Calculated properties

We ran r2SCAN+rVV10 on (La, Ta) co-doped rutile TiO2 with 1 La and 1 Ta on Ti sites in 8 formula units (lowest-energy configuration found, relaxed to zero stress, space group P1, parent rutile axes with a ≤ b) (remark: not checked against measurements; the rutile cell is partly reconstructed) and found that its length of lattice vector a is 4.881 angstrom, its cell length b is 4.895 angstrom, its unit-cell dimension c is 3.067 angstrom, its V/Z is 36.35 Å^3 and its max. cell-angle deviation from 90° is 7.2 °.
We ran r2SCAN+rVV10 on zinc blende AlN doped with 50% Ga on the cation sites (zero external stress, random alloy modelled by one Al24Ga24N48 SQS) and found that its unit-cell dimension a is 4.427 angstrom.
We ran DFT (LDA) on wurtzite Zn0.67Mg0.33O with Li on 4.17% of the cation sites and compensating vacancies on 2.08% of the O sites (zero external stress, random alloy modelled by one Zn30Mg16Li2O47 SQS) (remark: not checked against measurements) and found that its unit-cell dimension a is 3.212 angstrom and its cell length c is 5.106 angstrom.
When hcp zinc metal [P63/mmc] is calculated with DFT (r2SCAN), the length of lattice vector a is 2.608 angstrom and the cell length c is 4.907 angstrom. In experiments on Zn (P63/mmc), a = 2.66, c = 4.93 Å.
We ran r2SCAN+rVV10 on the rutile polymorph of TiO2 (pseudomorphic (001) layer on SnO2, SG I-4, ideal rutile axes a ≤ b) (remark: not checked against measurements) and found that its length of lattice vector a is 4.747 angstrom, its cell length b is 4.747 angstrom, its unit-cell dimension c is 2.903 angstrom and its V/Z is 32.71 Å^3.
We ran RPBE on cubic Ge (germanium) [Fd-3m] (at a constant hydrostatic pressure of 8 GPa) and found that its length of lattice vector a is 5.603 angstrom.
We ran DFT (r2SCAN) on cation–anion codoped Pca2₁ HfO2 (Sc on 6.25% of cation sites, F on 3.12% of anion sites) (zero external stress, random alloy modelled by one Hf30Sc2O62F2 SQS) (remark: not checked against measurements) and found that its unit-cell dimension a is 5.245 angstrom, its b-axis length is 5.029 angstrom and its cell length c is 5.065 angstrom.
When SrTiO3 perovskite (2 Y_Sr + 1 Sr vacancy per 4 f.u.) (lowest-energy configuration found, zero stress, space group Pm, pseudocubic axes with a ≤ b ≤ c) is calculated with DFT (LDA) (remark: not checked against measurements), the length of lattice vector a is 3.751 angstrom, the cell length b is 3.779 angstrom, the unit-cell dimension c is 3.815 angstrom, the V/Z is 54.06 Å^3, the mean bridging-anion bond angle between neighbouring octahedra is 152.8 ° and the max. cell-angle deviation from 90° is 1.3 °.
When wurtzite GaN ((0001) film at -1% biaxial strain) is calculated with DFT-PBEsol (remark: not checked against measurements), the unit-cell dimension a is 3.151 angstrom and the cell length c is 5.211 angstrom.
When LuRu3B2 [P6/mmm] is calculated with DFT-PBEsol (remark: the lattice has imaginary phonons at 295 K in one or more functionals), the length of lattice vector a is 5.4194 angstrom and the cell length c is 2.987 angstrom. Experimentally, LuRu3B2 (P6/mmm) has a = 5.439 Å (hexagonal CeCo3B2 type).
When a (111) superlattice of perovskite SrTiO3 and CaZrO3 (3 and 1 cation planes in turn, stress-free, space group R3, pseudocubic axes a ≤ b ≤ c) is calculated with r2SCAN+rVV10 (remark: not checked against measurements), the length of lattice vector a is 3.938 angstrom, the cell length b is 3.938 angstrom, the unit-cell dimension c is 3.938 angstrom, the V/Z is 61.06 Å^3, the mean bridging-anion bond angle between neighbouring octahedra is 162.8 ° and the max. cell-angle deviation from 90° is 0.2 °.
We ran r2SCAN+rVV10 on TiO2 in the rutile structure with Sr on 1 of the Ti sites and F on 2 of the O sites in 8 formula units (lowest-energy config. found, stress = 0, s.g. Imm2, ideal-rutile axes a ≤ b) (remark: not checked against measurements) and found that its length of lattice vector a is 4.928 angstrom, its cell length b is 4.928 angstrom, its unit-cell dimension c is 2.997 angstrom, its V/Z is 35.89 Å^3 and its max. cell-angle deviation from 90° is 9.6 °.
We ran hybrid DFT (HSE06) on wurtzite GaN with 16.7% Yb on the cation sublattice (zero external stress, random alloy modelled by one Ga40Yb8N48 SQS) (remark: not checked against measurements) and found that its unit-cell dimension a is 3.281 angstrom and its cell length c is 5.240 angstrom.
We ran DFT-PBEsol on Pca2₁ Hf0.5Zr0.5O2 with 6.25% Ti on the cation sites (film orientation (001), +2% biaxial strain, Hf15Zr15Ti2O64 simulation cell, one quasi-random structure) (remark: not checked against measurements) and found that its unit-cell dimension a is 5.338 angstrom, its b-axis length is 5.114 angstrom and its cell length c is 4.992 angstrom.
We ran hybrid DFT (HSE06) on Se-doped wurtzite ZnO (2.08% anion substitution) (σ = 0, Zn48O47Se supercell) (remark: not checked against measurements) and found that its unit-cell dimension a is 3.264 angstrom and its cell length c is 5.247 angstrom.
When (Bi, F) co-doped anatase TiO2 (1 Bi_Ti + 1 F_O in 8 f.u.) (lowest-energy configuration found, zero stress, space group Cm, ideal anatase axes with a ≤ b) is calculated with r2SCAN+rVV10 (remark: not checked against measurements; functionals give different space groups), the length of lattice vector a is 3.774 angstrom, the cell length b is 3.799 angstrom, the unit-cell dimension c is 10.235 angstrom, the V/Z is 36.69 Å^3 and the max. cell-angle deviation from 90° is 0.2 °.
We ran DFT-PBEsol on nitrogen-deficient layered hexagonal AlN (no buckling allowed) with Zn at a cation fraction of 18.8% compensated by vacancies at 6.25% of the nitrogen positions (zero external stress, random alloy modelled by one Al39Zn9N45 SQS) (remark: not checked against measurements) and found that its unit-cell dimension a is 3.341 angstrom and its cell length c is 4.192 angstrom.
When anatase TiO2 ((100) film at -0.5% biaxial strain, space group Imma, the ideal anatase cell's axes) is calculated with DFT (LDA) (remark: not checked against measurements), the length of lattice vector a is 3.758 angstrom, the cell length b is 3.724 angstrom, the unit-cell dimension c is 9.414 angstrom and the V/Z is 32.93 Å^3.
We ran DFT (r2SCAN) on orthorhombic Pd3Bi [Pmma] (axis convention c < b < a) and found that its length of lattice vector a is 9.486 angstrom, its b-axis length is 5.803 angstrom and its cell length c is 5.023 angstrom. As measured, it has a = 9.393, b = 5.752, c = 4.954 Å (cell quoted from ICSD entry 58839, on the paper's own axes).
We ran r2SCAN+rVV10 on rutile TiO2 with 4 Te for Ti in 8 formula units (one quasi-random cell, stress-free, space group P1, the ideal rutile cell's axes a ≤ b) (remark: not checked against measurements; functionals give different forms of the rutile cell) and found that its length of lattice vector a is 4.739 angstrom, its cell length b is 4.839 angstrom, its unit-cell dimension c is 3.308 angstrom, its V/Z is 37.84 Å^3 and its max. cell-angle deviation from 90° is 3.5 °.
When wz-AlN:Mg,V with 25% Mg and 12.5% V as percentages of all cation sites (zero external stress, random alloy modelled by one Al30Mg12V6N48 SQS) is calculated with hybrid DFT (HSE06) (remark: not checked against measurements), the unit-cell dimension a is 3.179 angstrom and the cell length c is 5.024 angstrom.
When rs-AlN with 8.33 cation% Zn and 8.33 cation% Hf (zero external stress, random alloy modelled by one Al40Zn4Hf4N48 SQS) is calculated with DFT (LDA) (remark: not checked against measurements), the unit-cell dimension a is 4.093 angstrom.
When ZnO, layered hexagonal, buckling suppressed by constraint, Cd dopant on 16.7% of cation sites (zero external stress, random alloy modelled by one Zn40Cd8O48 SQS) is calculated with r2SCAN+rVV10 (remark: not checked against measurements), the unit-cell dimension a is 3.476 angstrom and the cell length c is 4.524 angstrom.
We ran r2SCAN+rVV10 on anatase TiO2 with 2 In for Ti and 1 O vacancy in 12 formula units (lowest arrangement found, stress-free, space group P1, the ideal anatase cell's axes a ≤ b) (remark: not checked against measurements) and found that its length of lattice vector a is 3.768 angstrom, its cell length b is 3.851 angstrom, its unit-cell dimension c is 9.972 angstrom, its V/Z is 36.18 Å^3 and its max. cell-angle deviation from 90° is 0.6 °.